DFT results

crystal  symmetry  system  measured  functional  remark  result
Ti$_{4}$Ru$_{2}$C$_{3}$N$_{3}$  No. 6  -  -  DFT (PBEsol)  doubtful  DOS within ~0.4 eV of E$_{F}$ 0.357 states/eV per atom
zinc-blende AlAs  F-43m  (110) surface, 10.0 Å film  bulk AlAs (zinc blende, F-43m): band gap = 2.2 eV (300 K)  MS2  -  computed band gap 1.15 eV
Hf$_{3}$Zr$_{2}$S$_{9}$Se  No. 8  2D sheet, 1 layer  -  DFT-LDA  doubtful: it includes the strain energy of another functional's geometry  formation enthalpy -1.69 eV/atom
Pb$_{2}$SeS  -  2D sheet  -  DFT-LDA  -  ionization potential (IP) 4.71 eV
C15 ZrFe$_{2}$  -  neutral vacant Fe site (Va$_{\mathrm{Fe}}$), 24-atom cell  -  DFT (PBE)  -  average outward breathing displacement of the defect's nearest neighbours -0.012 Å; greatest distance moved by any host atom 0.022 Å
cubic potassium trifluorozincate  -  neutral vacant K site (Va$_{\mathrm{K}}$), 35-atom cell  -  r²SCAN+D3(BJ)  -  largest local spin magnetic moment μ$_{spin}$ 0.064 μ_B
antiferrodistortive strontium titanium oxide  -  -  volume = 11.84 Å³/atom (diffraction)  DFT (PBE)  -  V/N 12.2 Å^3/atom
gold  -  slab cut parallel to the (111) plane, about 9 Å thick, with Fe for the outermost Au  -  DFT (PBEsol)  -  electron spin polarization in an energy window around E$_{F}$ -57.84 %; largest local spin magnetic moment μ$_{spin}$ 3.224 μ_B
fcc titanium(111) surface  -  19.0 Å film  -  DFT (PBE)  -  ⟨d$_{NN}$⟩ 2.839 Å; separation of the film's two opposite outermost atomic planes 16.36 Å; minimum atomic pair distance r$_{min}$ 2.776 Å
β-silicon nitride(0001) surface  No. 176  4.4 Å film  -  r²SCAN+D3(BJ)  -  ionization potential (IP) 6.00 eV
Mo$_{4}$Se$_{4}$TeS$_{3}$  -  2D sheet  -  DFT (PBE)  -  alloy formation energy referenced to the corresponding MoSeTe and MoSeS sheets 15.15 meV/atom
K$_{4}$Zn$_{3}$CdO$_{6}$  No. 1  -  -  PBE+D3(BJ)  -  directional harmonic mean hole mass ⟨1/m$_{h}$*⟩⁻¹ 0.705 m0; excess enthalpy over a mechanical mixture of P21/c K$_{2}$Cd$_{2}$O$_{3}$ and P21/c K$_{2}$Zn$_{2}$O$_{3}$ 3.161 meV/atom
Cu$_{2}$InAlO$_{4}$  No. 164  -  -  DFT (PBEsol)  -  ε(0) 9.5
NiCuIn(11-20) surface  No. 156  8.4 Å film  -  DFT (PBE)  -  DOS within ~0.2 eV of E$_{F}$ 0.534 states/eV per atom
InBNSb  P3m1  -  -  r2SCAN meta-GGA  doubtful: it includes the strain energy of another functional's geometry  formation enthalpy 0.07 eV/atom
Ti$_{2}$NbN$_{3}$  No. 139  W at the Nb position (W$_{\mathrm{Nb}}$), 1 in 5  -  DFT (PBEsol)  -  substitution energy 2.15 eV
GeSeS  No. 24  -  -  r²SCAN+D3(BJ)  doubtful: it includes the strain energy of another functional's geometry  formation enthalpy -0.38 eV/atom
ScAlN$_{2}$(11-20) surface  No. 156  5.0 Å film  -  HSE06 hybrid DFT  -  conduction band minimum below the vacuum level 2.20 eV
Pd$_{6}$GeSi$_{2}$  No. 157  neutral vacant Pd site (Va$_{\mathrm{Pd}}$) (4-fold site), 27-atom cell  -  r2SCAN meta-GGA  -  DOS within ~0.4 eV of E$_{F}$ 0.231 states/eV per atom
RbO  No. 71  -  a = 4.201 Å (experimental cell quoted from Crystal Structures 1, on the paper's own axes), density = 3.65 g/cm³ (orthorhombic)  r2SCAN meta-GGA  -  cell length a 4.184 Å; b lattice parameter 5.995 Å; c-axis lattice parameter 7.074 Å; D$_{calc}$ 3.798 g/cc; ⟨d$_{NN}$⟩ 2.167 Å; minimum atomic pair distance r$_{min}$ 1.518 Å
Sn3SSeTe  P3m1, No. 156  -  -  optB86b-vdW  -  computed minimum direct band gap 0.297 eV
stishovite (silicon dioxide)  -  (110) slab, 11.9 Å film  SiO2 (amorphous): electron affinity = 0.9 eV (298 K)  r2SCAN meta-GGA  -  conduction band minimum below the vacuum level 3.54 eV
Ga$_{2}$Al$_{2}$SbAs$_{3}$(11-20) surface  No. 160  6.2 Å film  -  DFT-LDA  doubtful: it includes the strain energy of another functional's geometry  γ$_{surf}$ 0.81 J/m^2
Fe6PtNi  P4/mmm  -  -  DFT (PBEsol)  -  DOS within ~0.4 eV of E$_{F}$ 1.026 states/eV per atom; electron spin polarization in an energy window around E$_{F}$ -46.80 %; largest local spin magnetic moment μ$_{spin}$ 2.692 μ_B
LiSe  No. 194  -  -  r2SCAN meta-GGA  -  D$_{calc}$ 3.694 g/cc; ⟨d$_{NN}$⟩ 2.581 Å; cell length a 4.181 Å; c-axis lattice parameter 10.20 Å; mean Se NN distance 2.432 Å
BiYO$_{2}$Te(100) surface  No. 107  7.8 Å film  -  DFT (PBEsol)  -  ionization potential (IP) 3.98 eV
tetragonal perovskite lead titanium oxide  -  N at the O position (N$_{\mathrm{O}}$) (1-fold site), under +0.5% of biaxial strain in the (001) plane, 5.56% N  -  DFT (PBE)  doubtful  cell spin magnetic moment 0.412 μ_B; largest local spin magnetic moment μ$_{spin}$ 0.162 μ_B
PdNiSi$_{2}$(010) surface  No. 31  5.3 Å film  -  DFT-LDA  -  work function 5.11 eV
WSeTe  -  neutral Te-on-Se antisite (Te$_{\mathrm{Se}}$) in a sheet, 36-atom cell, from the pure elements  -  DFT (PBE)  -  defect formation energy 0.62 eV
PdIr$_{3}$Co$_{12}$  No. 187  -  -  DFT (PBEsol)  -  magnetic moment per atom 1.25 μ_B/atom
δ-molybdenum mononitride  No. 186  -  -  DFT-LDA  -  DOS within ~0.4 eV of E$_{F}$ 0.401 states/eV per atom
zinc-blende cadmium telluride  -  -  band gap = 1.45 eV (cubic)  HSE06@PBE  -  computed band gap 1.55 eV